DFT results

At the B3LYP level, Cu3N in Pm-3m shows a calculated least direct gap of 2.37 eV. Experimentally, Cu3N (Pm-3m) has a smallest direct gap of 2.15 eV (film, direct, activated reactive evaporation).
At the revPBE level, NaCl-type LiI shows an energy of formation of -1.17 eV/atom. Experimentally, it has a formation enthalpy of -271 kJ/mol (cubic).
At the DFT (PBE) level, cubic RbCaF3 shows an energy of formation of -3.45 eV/atom.
According to PBEsol with Hubbard-I f levels, skutterudite CeFe4P12 (geometry optimized with r2SCAN) has a calculated band gap of 0.00 eV. Experimentally, it has a band gap of 0.1 eV (filled skutterudite, NMR).
At the r²SCAN+rVV10 level, hexagonal GaN shows a static permittivity of 9.8. As measured, GaN (P63mc) has a static permittivity of 8.9 (300 K).
At the HSE06, corrected for spin-orbit coupling level, ThOS in P4/nmm shows a calculated band gap of 1.85 eV. Experimentally, ThOS (P4/nmm) has a band gap of 2.22 eV (single crystal, single-crystal optical absorption).
At the DFT-LDA level, CsCl-type TlCl shows a highest phonon at Γ with LO-TO splitting of 168 cm⁻¹ and a LO phonon at Γ of 168 cm⁻¹. Experiment gives it a zone-centre LO phonon of 158 cm⁻¹ (infrared reflectivity oscillator fit).
At the r²SCAN0 level, zinc-blende ZnSe in F-43m shows a bulk modulus of 67 GPa. When it is measured, the bulk modulus is 61.8 GPa.
At the PBE+D3 level, BaPd(IO3)4 in P1 shows a lattice constant a of 5.800 Å, a lattice constant b of 7.346 Å, a lattice constant c of 8.068 Å, a cell angle α of 105.27 degrees, a cell angle β of 94.41 degrees and a cell angle γ of 112.73 degrees.
According to SCAN, Tl2Hg3S4 in C2/c has a lattice constant a of 11.811 Å, a lattice constant b of 6.679 Å, a lattice constant c of 13.415 Å and a cell angle β of 114.56 degrees.
According to r²SCAN+D4, C15 LaPt2 in Fd-3m has a volume of 19.8 Å³/atom. As measured, it has a volume of 19.58 Å³/atom (diffraction).
At the RPBE level, 1T-ZrSe2 in P-3m1 (remark: it relaxed far from the starting structure) shows a volume of 34.9 Å³/atom.
According to MS2, α-quartz GeO2 in P3121 has a volume of 13.6 Å³/atom. Experiment gives it a volume of 13.54 Å³/atom (298 K, diffraction).
At the DFT (PBE) level, green phase BaHo2CuO5 (remark: of the electrons alone, at long wavelengths) shows a refractive index of 2.54 and a birefringence of 0.526.
At the BLYP level, CeNi2Al3 in P6/mmm shows a lattice constant a of 5.384 Å and a lattice constant c of 4.068 Å. Measurements on it find a = 5.28, c = 4.04 Å (CaCu5 type superstructure).
According to r²SCAN0, Th2Se5 in Pbcn (geometry optimized with r2SCAN) has a calculated band gap of 2.04 eV.
According to rev-vdW-DF2, AgGaTe2 in I-42d has a lattice constant a of 6.370 Å and a lattice constant c of 12.196 Å. When AgGaTe2 (I-42d) is measured, a = 6.29 Å (chalcopyrite, X-ray diffraction).
At the r²SCAN0 level, Tl2CeP2S7 in P21/c shows an energy of formation of -1.00 eV/atom.
At the revPBE+D3 level, PbB4O7 in Pmn21 shows an energy of formation of -2.19 eV/atom. Experiment gives it a formation enthalpy of -2858 kJ/mol (298 K).
According to r²SCAN+D3, BiTeI in P3m1 has an energy of formation of -0.41 eV/atom. In experiments on it, the formation enthalpy is -82.58 kJ/mol (298 K, EMF data of Aliev and Babanly 2008).
At the LAK level, CsTbCdSe3 in Cmcm (geometry optimized at the r²SCAN+rVV10 level) (remark: 4f levels left out) shows a calculated band gap of 2.82 eV. As measured, it has a band gap of 2.67 eV (single crystal, (010) face).
According to r2SCAN meta-GGA, antifluorite K2S has a lattice constant a of 7.406 Å. As measured, it has a = 7.393 Å (C1).
At the HSEsol level, Cs2HfF6 in P-3m1 (remark: the highest polar mode's) shows a TO phonon at Γ of 478 cm⁻¹.
According to optB86b-vdW, Ta3N5 in Cmcm (remark: without LO-TO splitting) has a top optical phonon of 881 cm-1. Measurements on Ta3N5 (orthorhombic Ta3N5, Cmcm) find a highest zone-centre phonon of 910 cm⁻¹ (film, 300 K, Raman spectroscopy).